DFT results

With PET-OMAD-S (machine-learned potential), we obtain for La₆HfNbBi₁₀ (P3̄1m) a cell volume per atom of 29.1 A^3/atom.

Calculations on HfMo₃N₂ (P4mm) with PET-OMat-S (machine-learned potential) yield a compression modulus of 260 GPa.

With GGA-PBEsol, we obtain for MnIrCoSn (F4̄3m) a length of lattice vector a of 6.108 angstrom, a mass per unit volume of 12.38 g/cc and a nearest-neighbor distance averaged over all atoms of 2.645 angstrom.

With r²SCAN, we obtain for LaNi (Cmcm) (-2% equibiaxial strain in (001)) a longest center-to-vertex distance in the La coordination polyhedron of 3.151 angstrom and a perpendicular strain ε_⊥ along the (001) normal of 2.612 %.

As measured, HfS2 (P-3m1) has a bulk modulus of 31.9 GPa. Calculations on CdI2-type hafnium disulfide with optB88-vdW yield a compression modulus of 41 GPa.

Calculations on InPd4BiSb2 (Cm) (Cm order) with HISS (remark: doubtful: it includes the strain energy of another functional's geometry) yield an energy relative to the Imm2 ordering of -7.150 meV atom⁻¹.

With HSE06@PBE, we obtain for InGa₃Al₂N₆ (R3) (-3% equibiaxial strain in (112̄0)) a computed band-gap energy of 3.39 eV.

Calculations on Y₆OsO₁₂ (R3̄) with r²SCAN yield a N(E) within ~0.4 eV of E_F of 0.192 states/eV per atom, a spin polarization around the Fermi energy of 99.88 % and a highest spin moment of any atom of 1.479 μ_B.

Calculations on W₂Pd₂AgAu (Imma) (at a pressure of 12 GPa) with EAM (force field) yield a cell volume per atom of 15.5 A^3/atom.

With SevenNet-0 (machine-learned potential), we obtain for LuTiTaO6 (P-31c) a formation enthalpy of -3.23 eV per atom.

Calculations on TiWN (P4/nmm) with SevenNet-l3i5 (machine-learned potential) yield an isotropic shear modulus μ (Hill approximation) of 130.8 GPa, a Hill Young's modulus E_H of 343.4 GPa, a single-crystal elastic constant C11 of 428.7 GPa, a single-crystal elastic constant C12 of 225.4 GPa, a single-crystal elastic constant C13 of 213.9 GPa and a single-crystal elastic constant C33 of 624.5 GPa.

Measurements on Ag2O (Pn-3m) find a volume of 17.98 Å³/atom (diffraction). With PET-OMAD-S (machine-learned potential), we obtain for silver oxide (Ag₂O) (Pnma) a cell volume per atom of 13.8 A^3/atom.

With r²SCAN, we obtain for Ta₃Mo₅ (Imm2) a cell volume per atom of 16.4 A^3/atom.

With r²SCAN+D3(BJ)-ATM, we obtain for orthorhombic perovskite ScVO₃ (+0.5% uniaxial strain parallel to [010]) a net magnetization of 0.40 μB per atom.

Calculations on NbAuGa (P6₃/mmc) with GGA-PBEsol yield a compression modulus of 176 GPa.

With HISS, we obtain for Co₂Pt₇ (P3̄1m) a N(E) within ~0.2 eV of E_F of 0.369 states/eV per atom, a spin polarization around the Fermi energy of -38.68 % and a highest spin moment of any atom of 2.524 μ_B.

In the lab, unstrained Cs2PtI6 (Fm-3m) shows an optical gap of 1.3 eV (powder, UV-vis-NIR with integrating sphere). With r²SCAN, we obtain for vacancy-ordered double perovskite cesium platinum iodide (+1.5% equibiaxial strain in (111)) a computed band-gap energy of 0.78 eV.

Calculations on TiMnIrPt (Pmmm) (keeping the TiMnCoPt lattice) with r²SCAN-L yield a net magnetization of 0.60 μB per atom.

Calculations on MoRhCo (P21/m) with HSEsol yield a N(E) within ~0.2 eV of E_F of 0.605 states/eV per atom.

As measured, Hf0.5Zr0.5O2 (alloy, Pca21) has a static permittivity of 36 (10 nm film, 1 kHz, zero bias, oxygen-rich (10 s ozone dose), ferroelectric, small-signal capacitance). With GGA-PBEsol, we obtain for HfZrO4 (I41/a) (-0.5% biaxial strain in the (001) plane) a static dielectric constant of 48.0.

With HSE, we obtain for CdGa₄As₄Se (Cm) a cell volume per atom of 23.9 A^3/atom.

With vdW-DF-cx, we obtain for SnSc₂Te₄ (I4̄m2) (remark: doubtful: the gap is so narrow that the bands may be inverted) a harmonic mean of the directional hole effective masses of 0.442 m0.

Calculations on Sc₅RhPd₄ (P4/mmm) (-1% equibiaxial strain in (100)) with GGA-PBEsol yield a cell volume per atom of 17.0 A^3/atom.

With r²SCAN, we obtain for HfPd₄Al₃ (R3̄m) (-2% equibiaxial strain in (0001)) a length of lattice vector a of 4.325 angstrom, a unit-cell edge length c of 22.32 angstrom, a mass per unit volume of 9.441 g/cc, a nearest-neighbor distance averaged over all atoms of 2.614 angstrom, a d_min(Hf–first shell) of 2.755 angstrom and a longest center-to-vertex distance in the Hf coordination polyhedron of 2.842 angstrom.

Calculations on CuZn₂P₂O₈ (P1̄) with PBEsol+U yield a net magnetization of 0.08 μB per atom.

With r²SCAN, we obtain for La₄PTe₃ (I4/mmm) a formation enthalpy of -1.83 eV per atom.

With HSE06+D3, we obtain for ZrS₂O₆ (P3̄m1) (remark: doubtful: it relaxed to a cell whose proportions differ from the given one's by over 8%) a computed direct band gap of 5.246 eV.

Calculations on Cs2ScAlC4O12 (P-1) with GGA-PBEsol yield an effective mass of electrons of 1.71 m0.

With revTPSS, we obtain for rhodium (Rh) (Fm3̄m) (uniaxial [111] strain of +2.4%, laterally clamped) a N(E) within ~0.2 eV of E_F of 1.335 states/eV per atom, a mean carrier speed at the Fermi energy of 5.946 10⁵ m/s, a strain energy per atom of 13.63 meV atom⁻¹ and a uniaxial stress (tension positive) of 12.88 GPa.

Calculations on CdGa₇ (Fm3̄m) with GAM yield a N(E) within ~0.2 eV of E_F of 0.291 states/eV per atom, an isotropic shear modulus μ (Hill approximation) of 21.77 GPa, a Hill Young's modulus E_H of 57.20 GPa, a single-crystal elastic constant C11 of 62.18 GPa, a single-crystal elastic constant C12 of 45.69 GPa and a single-crystal elastic constant C44 of 40.72 GPa.

When Cu2ZnGeSe4 (I-4) is measured, the band gap is 1.38 eV (powder, diffuse reflectance). Calculations on copper zinc germanium selenide (Cu₂ZnGeSe₄) (Aem2) with r²SCAN (remark: doubtful: the gap is so narrow that the bands may be crossed or inverted) yield a computed band-gap energy of 0.09 eV.

Calculations on TiPt₂Al (P4/mmm) with vdW-DF3-opt2 yield a computed band-gap energy of 0.00 eV.